Calculated properties

Within r2SCAN-L, the Sc-Rh-Pd compound Sc5RhPd4 (space group P4/mmm) (under biaxial strain of +1% in the (100) plane) is found to have a density of electronic states g(E) within roughly 0.2 eV on either side of the Fermi level of 0.632 states/eV per atom.
the V-W-Mo compound V2W2Mo3 (space group C2/m) was studied in PBEsol+SOC, where its density of electronic states g(E) within roughly 0.2 eV on either side of the Fermi level equals 0.521 states/eV per atom.
Within r2SCAN meta-GGA, the magnesium zinc sulfide MgZnS2 (space group P3m1) (remark: without LO-TO splitting) is found to have a maximum zone-center phonon frequency (no LO-TO splitting) of 367 cm-1.
CuSn2O3 (space group P4mm) (+1.5% uniaxial strain along [110], other dimensions held) was studied in DFT-LDA, where its calculated band-gap energy equals 0.00 eV.
Within HSE06 hybrid DFT, Au4 Se5 Te1 (space group I4/m) (in the Ag4TeSe5 lattice) is found to have a density of electronic states g(E) within roughly 0.2 eV on either side of the Fermi level of 0.369 states/eV per atom.
Within DFT-LDA, Al4 Ga4 Se7 Te1 (space group P3m1) (under biaxial strain of +1.5% in the (0001) plane) is found to have a calculated lowest direct bandgap of 0.752 eV.
Mg2CdHgTe4 (space group I-4) was studied in HSE06 hybrid DFT, where its electron effective mass equals 0.14 mₑ.
the Co-Pd compound Co7Pd (space group Imm2) was studied in DFT (PBEsol), where its calculated density equals 9.797 g cm⁻³, its mean nearest-neighbour distance equals 2.433 Å, its cell length a equals 2.514 Å, its b-axis length equals 16.14 Å, its lattice parameter c equals 4.338 Å and its ⟨d⟩ from the Pd site to its 12 NNs equals 2.529 Å.
As measured, LiGaTe2 (I-42d) has a band gap of 2.41 eV. chalcopyrite lithium gallium telluride was studied in HSE06@PBE, where its calculated lowest direct bandgap equals 2.528 eV.
the rubidium calcium magnesium antimonide Rb2CaMgSb2 (space group P-4m2) (ε = +1% along [001], all other strain components zero) was studied in DFT (PBEsol), where its calculated lowest direct bandgap equals 1.231 eV.
CuS2O7 (space group P-1) (at 3 GPa) was studied in HSE06 hybrid DFT, where its net magnetic moment μ equals 0.10 Bohr magnetons per atom.
the strontium molybdenum oxide Sr3MoO6 (space group C2/m) (at p = 20 GPa) was studied in r2SCAN meta-GGA, where its strong-absorption onset (α = 10 μm⁻¹) equals 3.347 eV, its reflectance (589 nm) equals 16.37 %, its 589 nm refractive index equals 2.359, its 589 nm extinction coefficient equals 0.000, its 193 nm refractive index equals 1.558 and its 193 nm extinction coefficient equals 0.143.
silver phosphate (space group P-43n) was studied in DFT (PBEsol), where its median photon energy of the optical transitions equals 6.478 eV.
Within r2SCAN meta-GGA, the vanadium molybdenum titanium nitride V2MoTiN4 (space group P-6m2) (in the V2MoCrN4 lattice) is found to have an incompressibility of 404 GPa.
Within DFT (PBEsol), the sodium gallium chloride Na4GaCl5 (space group C2/m) (under biaxial strain of +1% in the (001) plane) is found to have a direction-averaged hole mass mh (harmonic mean) of 2.157 mₑ, a strain-induced change in total energy of 0.405 meV per atom and a ⟨σ∥⟩ (tension positive) of 0.459 GPa.
the gold copper oxide Au2Cu2O3 (space group I4_1/amd) was studied in DFT (PBEsol) (remark: doubtful), where its net magnetic moment μ equals 0.09 Bohr magnetons per atom.